Formula; Space group; experimental value; Method; Volume [Å³/atom]
rock-salt mercury polonide; -; volume = 30.52 Å³/atom (diffraction); DFT (PBEsol); 29.3
trigonal RbGaH2P2O6; P-3m1; -; r2SCAN meta-GGA; 14.4
InAsO4; Cmcm; -; r2SCAN+rVV10; 12.9
Pb3AuS4; I4/mmm; -; r2SCAN+rVV10; 25.2
tetragonal AlPtThGe2; I4mm; -; r2SCAN+rVV10; 19.4
monoclinic GaCu5; C2/m; -; r2SCAN meta-GGA; 11.9
trigonal CuNiSb2; P-3m1; volume = 18.26 Å³/atom (diffraction); DFT (PBE); 18.8
NdAsO4; I41/amd; -; DFT (PBEsol); 14.2